Calculated properties

Formula; Symmetry; Case; Method; Remark; Result; experiment
TaNbN2; Imm2; -3% biaxial strain in the (001) plane; PET-OMAD-S+D3(BJ) (machine-learned potential); -; average volume per atom 10.0 Å3/atom; -
Zr2TaS5Te; Cm; (001) in-plane biaxial strain of -0.5%; HSE06+D3(BJ); doubtful; electronic DOS in a window of about ±0.2 eV centered on the Fermi energy 0.308 states/eV per atom; -
CaPdO3; P63mc; -; MGGAC; doubtful; average electron effective mass 3.26 mₑ; -
RaCaScPO6; F-43m; -; RS-DDH; -; calculated min. direct gap 5.772 eV; -
BeMg3S2Se2; R3m; (10-10) in-plane biaxial strain of -2.25%; M05; -; calculated min. direct gap 4.925 eV; -
ZnCuMo2O8; P-1; at 16 GPa; DFT-r2SCAN; -; "largest O–ligand distance in the first coordination shell 2.141 angstrom; ΔV/V -13.20 %"; -
NbWRu2Rh2; Imm2; -; r2SCAN+rVV10; -; electronic DOS in a window of about ±0.2 eV centered on the Fermi energy 1.247 states/eV per atom; -
HfWZr2Si4; Pmm2; -; DFT-HSE06; -; frequency of the lowest Γ-point optical mode (negative values denote imaginary frequencies) 39.60 cm^-1; -
TiRuNi2Ge2; P4mm; -; DFT-PBEsol; -; "crystallographic density D_x 8.621 g/cm3; average nearest-neighbor distance 2.395 angstrom; a 3.544 angstrom; c-axis lattice parameter 6.310 angstrom; avg. NN distance at the Ru site (9 neighbors) 2.733 angstrom"; -
CSe2; Pa-3; P = 2 GPa; DFT (LDA); -; average volume per atom 22.9 Å3/atom; -
Mg3HgS2Se2; R3m; -; GW (G0W0@r2SCAN); -; calculated min. direct gap 2.362 eV; -
In3AlP2As2; Cmm2; -; DFT-PBEsol; -; formation enthalpy -0.26 eV/atom; -
LiAgC2N2; R-3m; -; DFT-r2SCAN; -; "hole effective mass (harmonic mean over directions) 1.950 mₑ; median of the energy distribution of optical transitions 7.264 eV"; -
GeSeTe; -; free-standing 2D crystal; HSE12s; -; calculated energy band gap 0.00 eV; -
Sc8Ru6CoRh; Cmmm; +4.5% uniaxial deformation along [010]; DFT-PBEsol; -; average volume per atom 16.1 Å3/atom; -
NbSe; P4/nmm; -; RPA@r2SCAN; -; formation enthalpy -0.64 eV/atom; -
RhFe; I41/amd; -; DFT (LDA); -; "electronic DOS in a window of about ±0.2 eV centered on the Fermi energy 1.563 states/eV per atom; Fermi velocity averaged over the Fermi surface 2.334 10⁵ m/s; degree of spin polarisation around E_F 14.73 %; highest spin moment of any atom 2.727 μ_B"; RhFe (CsCl type, Pm-3m): ordered moment = 3.2 μB (for Fe, ferromagnetic phase, neutron diffraction)
TaPt2Ni; I-4m2; -; MACE-MPA-0 (machine-learned potential); -; "VRH shear modulus G 103.0 GPa; Young's modulus E in the Hill approximation 274.0 GPa; energy relative to the Pmmn phase 64.86 meV/atom; Poisson's ratio (Hill) 0.329; polycrystalline P-wave velocity 4.803 km s⁻¹; v_t (polycrystal) 2.423 km s⁻¹"; -
enargite-type Cu3PSe4; -; +1% uniaxial deformation along [100]; DFT-PBEsol; -; "elastic strain energy 0.444 meV/atom; uniaxial normal stress (compression negative) 0.773 GPa"; -
Ba3CaTa4Ir4; I4mm; -; OFR2; -; electronic DOS in a window of about ±0.4 eV centered on the Fermi energy 0.830 states/eV per atom; -
Hf3Ti3Ir2; R32; -; HISS; -; average volume per atom 17.4 Å3/atom; -
Ru4Cu; Immm; (001) in-plane biaxial strain of +2.4%; DFT-r2SCAN; -; "largest Ru–ligand distance in the first coordination shell 2.756 angstrom; lattice strain Δd/d_0 of the (001) planes -1.728 %"; -
MoC; P63/mmc; on the lattice of MoN; PBEsol+DMFT; -; "highest long-lived on-site d-electron moment in the paramagnetic (PM) phase 0.111 μ_B; largest instantaneous d-shell magnetic moment 1.714 μ_B; quasiparticle mass enhancement factor m*/m_b 1.082"; -
HgZrF6; P-31c; -; DFT-PBEsol; -; calculated min. direct gap 3.825 eV; -
C6H5N3OS; P2_1; P = 2 GPa; vdW-DF-cx; -; calculated min. direct gap 2.514 eV; -
MgAg2F8; I422; -; DFT-r2SCAN; -; average volume per atom 12.7 Å3/atom; -
Li2Ba2PBi; P-6m2; -; PBE0; -; calculated min. direct gap 1.798 eV; -
MoRu3; Pmm2; ε = +2% along [010], all other strain components zero; DFT (LDA); -; "electronic DOS in a window of about ±0.2 eV centered on the Fermi energy 0.948 states/eV per atom; Fermi velocity averaged over the Fermi surface 4.478 10⁵ m/s"; -
PdNi4Cu4In3; P3m1; P = 9 GPa; DFT (LDA); -; electronic DOS in a window of about ±0.4 eV centered on the Fermi energy 0.502 states/eV per atom; -
SbGaO2Se; P4mm; -; DFT-HSE06; -; "onset of the high-absorption region (α ≥ 10/μm) 2.968 eV; reflectance R at λ = 589 nm 24.25 %; index of refraction n for 589 nm light 2.941; k (589 nm) 0.000; index of refraction n for 193 nm light 2.038; k (193 nm) 1.970"; -
LuPo; Fm-3m; -; DFT-r2SCAN; -; "electronic DOS in a window of about ±0.2 eV centered on the Fermi energy 0.649 states/eV per atom; Fermi velocity averaged over the Fermi surface 7.150 10⁵ m/s"; -
B2 PtTi; Pm-3m; at 16 GPa; DFT-r2SCAN; -; "a 3.093 angstrom; crystallographic density D_x 13.63 g/cm3; average nearest-neighbor distance 2.679 angstrom; avg. NN distance at the Pt site (8 neighbors) 2.679 angstrom"; PtTi (Pm-3m) at ambient pressure: a = 3.192 Å (diffraction)